DFT results

When a free-standing 2D crystal of In3GaSe3S (Cm, no. 8) (1 layer) is calculated with LDA (remark: doubtful: it includes the strain energy of another functional's geometry), the formation energy is -0.48 eV per atom.
When Ti6AlTlN2 (Fm-3m) is calculated with PBE, the formation energy is -0.84 eV per atom.
We ran revPBE on Nb6AsP5 (C2, no. 5) and found that its formation energy is -0.95 eV per atom.
We ran rev-vdW-DF2 on 10H-PbI2 and found that its formation energy is -0.94 eV per atom. Experiment gives PbI2 (P-3m1) a formation enthalpy of -41.8 kcal/mol (298 K).
When LaB12 (Fm-3m, no. 225) is calculated with PET-MAD-S 1.6 (machine-learned potential), the formation energy is -0.21 eV per atom.
When Al2B2N3P (Cm, no. 8) is calculated with PET-MAD-S 1.6 (machine-learned potential), the formation energy is -0.78 eV per atom.
We ran SevenNet-0 (machine-learned potential) on Cs3P2BrCl8 (C2/m) and found that its formation energy is -1.26 eV per atom.
When NbMo2 (P-3m1, no. 164) is calculated with WC (remark: doubtful: it includes the strain energy of another functional's geometry), the formation energy is -0.08 eV per atom.
When Ga2AlP2As (P3m1, no. 156) is calculated with PET-OMAD-S (machine-learned potential), the formation energy is -0.40 eV per atom.
When RhCo (P-6m2) is calculated with SevenNet-l3i5 (machine-learned potential), the formation energy is 0.08 eV per atom.
When WSSe (Cm, no. 8) is calculated with LDA (remark: doubtful: it includes the strain energy of another functional's geometry), the formation energy is -0.81 eV per atom.
We ran rev-vdW-DF2 on Al3InAsSb3 (R3m, no. 160) (remark: doubtful: it includes the strain energy of another functional's geometry) and found that its formation energy is -0.21 eV per atom.
When double perovskite Sr2AlTaO6 (Fm-3m) is calculated with MACE-MPA-0 (machine-learned potential), the formation energy is -3.23 eV per atom.
We ran r2SCAN on AlIn5N2As3Sb (P1, no. 1) and found that its formation energy is -0.19 eV per atom.
We ran PBE on SnSiO4 (C2221, no. 20) and found that its formation energy is -2.03 eV per atom.
We ran PBEsol on ScGe (Cmcm, no. 63) and found that its formation energy is -0.91 eV per atom.
We ran MACE-MPA-0 (machine-learned potential) on SnGe4 (C2/m, no. 12) and found that its formation energy is 0.04 eV per atom.
When CaPbTe2 (R-3m) is calculated with PBE (remark: doubtful: it includes the strain energy of another functional's geometry), the formation energy is -1.00 eV per atom.
When InTl2GaSe4 (P2/m) is calculated with MACE-MPA-0 (machine-learned potential), the formation energy is -0.46 eV per atom.
When Al2GaBAs4 (P-42m, no. 111) is calculated with PBE, the formation energy is -0.21 eV per atom.
We ran PBE+D2 on a free-standing 2D crystal of tetragonal FeTe (P4/nmm, no. 129) (1 layer) (remark: doubtful: it includes the strain energy of another functional's geometry) and found that its formation energy is 0.12 eV per atom.
We ran WC on Cu3AgI4 (P-43m, no. 215) and found that its formation energy is -0.29 eV per atom.
When Na2TaNbS6 (R3, no. 146) is calculated with LAK (remark: doubtful: it includes the strain energy of another functional's geometry), the formation energy is -1.16 eV per atom.
When In2ScGaZn2O8 (Pm, no. 6) is calculated with LDA (remark: doubtful: it includes the strain energy of another functional's geometry), the formation energy is -2.21 eV per atom.
When CdCl2 (R-3m, no. 166) is calculated with LDA (remark: doubtful: it includes the strain energy of another functional's geometry), the formation energy is -1.25 eV per atom. In the lab, it shows a formation enthalpy of -391.5 kJ/mol (C19, 298.15 K).
When Ag6LiInS4 (I222, no. 23) is calculated with PBE+D3(BJ) (remark: doubtful: it includes the strain energy of another functional's geometry), the formation energy is -0.22 eV per atom.
We ran PBEsol on CdSiCTe (R3m, no. 160) and found that its formation energy is 0.64 eV per atom.
When low quartz (SiO2) is calculated with LDA (remark: doubtful: it includes the strain energy of another functional's geometry), the formation energy is -3.15 eV per atom. When SiO2 (P3121) is measured, the formation enthalpy is -910.7 kJ/mol, or -3.1463 eV/atom (c II, 298.15 K, crystalline form stable below 848 K).
When Sr3Ca5 (I4/mmm, no. 139) is calculated with LDA, the formation energy is 0.01 eV per atom.
When AlCu (C2/m, no. 12) is calculated with MACE-MPA-0 (machine-learned potential), the formation energy is -0.14 eV per atom. In experiments on AlCu (η2, C2/m), the formation enthalpy is -39.9 kJ/mol.
When CsRbAl2As2O7 (Imm2, no. 44) is calculated with MACE-MPA-0 (machine-learned potential), the formation energy is -2.27 eV per atom.
We ran PET-OMat-S (machine-learned potential) on antifluorite K2Se and found that its formation energy is -1.11 eV per atom. Measurements on it find a formation enthalpy of -394 kJ/mol, or -1.36 eV/atom (298 K, thermochemical tables).